Calculated properties

Experiment gives Si2Te3 (hexagonal, P-31c) a band gap of 1.89 eV.
Task: estimate the DFT-HSE06 result for Si2Te3 (R-3).
Answer: calculated smallest valence-to-conduction band separation at the same k-point 1.83 eV and calculated band gap including spin-orbit coupling 1.84 eV

Q: What does r2SCAN+U give for Ti<sub>2</sub>VO<sub>6</sub> (P2<sub>1</sub>)?
A: The calculated smallest valence-to-conduction band separation at the same k-point is 1.03 eV.

Task: estimate the r2SCAN+rVV10 result for GeSb<sub>2</sub>O<sub>7</sub> (C222<sub>1</sub>).
Answer: calculated smallest valence-to-conduction band separation at the same k-point 1.29 eV

In experiments on BaTiS3 (hexagonal room-temperature phase, P63cm), the band gap is 0.3 eV (300 K, scanning tunnelling spectroscopy). In experiments on BaTiS3 (hexagonal, P63cm), the band gap is 0.3 eV (approximate value).
Task: estimate the r2SCANh result for BaTiS<sub>3</sub> (Cc).
Answer: calculated smallest valence-to-conduction band separation at the same k-point 1.23 eV, calculated band gap including spin-orbit coupling 1.23 eV and energy relative to competing phases -14 meV/atom

Q: What does DFT-HSE06 give for Y<sub>3</sub>Si<sub>6</sub>N<sub>11</sub> (P4bm)?
A: The calculated smallest valence-to-conduction band separation at the same k-point is 4.34 eV.

Task: estimate the DFT-HSE06 result for MgB<sub>2</sub>C<sub>2</sub> (Pnnm).
Answer: calculated smallest valence-to-conduction band separation at the same k-point 2.61 eV

Task: estimate the r2SCAN+rVV10 result for Ac2O2Se (P63/mmc).
Answer: calculated smallest valence-to-conduction band separation at the same k-point 2.55 eV

Q: What does DFT-r2SCAN give for YMgScZrO6 (R3)?
A: The calculated smallest valence-to-conduction band separation at the same k-point is 5.02 eV.

Task: estimate the DFT-HSE06 result for BaMgO<sub>2</sub> (P3<sub>1</sub>21).
Answer: calculated smallest valence-to-conduction band separation at the same k-point 4.82 eV

Q: What does DFT-r2SCAN give for AuInTe2 (I-42m)?
A: The calculated smallest valence-to-conduction band separation at the same k-point is 1.47 eV.

Q: What does r2SCAN+rVV10 give for Cu<sub>3</sub>SnO<sub>4</sub> (Pnnm)?
A: The calculated smallest valence-to-conduction band separation at the same k-point is 0.74 eV.

Q: What does HSEsol give for rhombohedral RbLi3TiS4 (R3m, rhombohedral)?
A: The calculated smallest valence-to-conduction band separation at the same k-point is 4.14 eV and the density ρ is 2.12 g/cm3.

Task: estimate the DFT-HSE06 result for CrMoN<sub>2</sub> (P-1).
Answer: calculated smallest valence-to-conduction band separation at the same k-point 0.80 eV

Q: What does DFT-r2SCAN give for VPO<sub>5</sub> (P-1)?
A: The calculated smallest valence-to-conduction band separation at the same k-point is 1.92 eV.

Task: estimate the DFT-r2SCAN result for TbHfTaN<sub>4</sub> (Pnma) (remark: 4f levels left out).
Answer: calculated smallest valence-to-conduction band separation at the same k-point 1.95 eV

Q: What does r2SCAN+U give for Fe3GaO4F4 (P21/m)?
A: The calculated smallest valence-to-conduction band separation at the same k-point is 2.73 eV.

Task: estimate the DFT-HSE06 result for Rb<sub>3</sub>K<sub>11</sub>(Se<sub>3</sub>)(PO<sub>4</sub>)<sub>4</sub> (P1).
Answer: calculated smallest valence-to-conduction band separation at the same k-point 2.28 eV and calculated band gap including spin-orbit coupling 2.10 eV

Q: What does DFT-r2SCAN give for Al<sub>2</sub>MoO<sub>6</sub> (P2<sub>1</sub>/c)?
A: The calculated smallest valence-to-conduction band separation at the same k-point is 2.95 eV.

Q: What does r2SCAN+U give for CoF<sub>2</sub> (P-31m)?
A: The calculated smallest valence-to-conduction band separation at the same k-point is 3.89 eV.

Task: estimate the r2SCAN+rVV10 result for CoMn<sub>2</sub>S<sub>3</sub> (C2).
Answer: calculated smallest valence-to-conduction band separation at the same k-point 0.91 eV

Q: What does DFT-HSE06 give for Re<sub>3</sub>HSe<sub>4</sub> (Cmcm)?
A: The calculated smallest valence-to-conduction band separation at the same k-point is 2.03 eV and the calculated band gap including spin-orbit coupling is 1.55 eV.

As measured, In2O3 (bixbyite, Ia-3) has a band gap of 2.9 eV (direct).
Task: estimate the r2SCAN+rVV10 result for bixbyite In<sub>2</sub>O<sub>3</sub> (Ia-3) (without spin polarization).
Answer: calculated smallest valence-to-conduction band separation at the same k-point 1.65 eV

Task: estimate the r2SCAN+U+rVV10 result for BiNi2TiO6 (Pbcn).
Answer: calculated smallest valence-to-conduction band separation at the same k-point 0.11 eV

Task: estimate the DFT-HSE06 result for Zr<sub>2</sub>P<sub>3</sub>NO<sub>13</sub> (Cc).
Answer: calculated smallest valence-to-conduction band separation at the same k-point 3.02 eV and calculated band gap including spin-orbit coupling 3.01 eV

Q: What does HSE06+D3 give for SnNbF<sub>6</sub> (Cmce)?
A: The calculated smallest valence-to-conduction band separation at the same k-point is 3.73 eV and the density ρ is 5.02 g/cm3.

Q: What does DFT-HSE06 give for NaNbN<sub>2</sub> (R-3m)?
A: The calculated smallest valence-to-conduction band separation at the same k-point is 2.22 eV.

Task: estimate the DFT-HSE06 result for LiBe<sub>4</sub>BN<sub>4</sub> (R-3m).
Answer: calculated smallest valence-to-conduction band separation at the same k-point 4.71 eV

Task: estimate the r2SCAN+U result for Fr2BiCu3F11 (Pm).
Answer: calculated smallest valence-to-conduction band separation at the same k-point 2.80 eV

Q: What does DFT-HSE06 give for AsS<sub>2</sub> (P2<sub>1</sub>)?
A: The calculated smallest valence-to-conduction band separation at the same k-point is 2.06 eV.

Q: What does DFT-HSE06 give for BaAu<sub>2</sub>SnS<sub>4</sub> (Pban)?
A: The calculated smallest valence-to-conduction band separation at the same k-point is 2.51 eV.

Q: What does r2SCAN+U give for Zn<sub>3</sub>CoO<sub>4</sub> (P3m1)?
A: The calculated smallest valence-to-conduction band separation at the same k-point is 0.99 eV.

Q: What does DFT-r2SCAN give for Al<sub>2</sub>WN<sub>4</sub> (P2<sub>1</sub>/c)?
A: The calculated smallest valence-to-conduction band separation at the same k-point is 3.06 eV.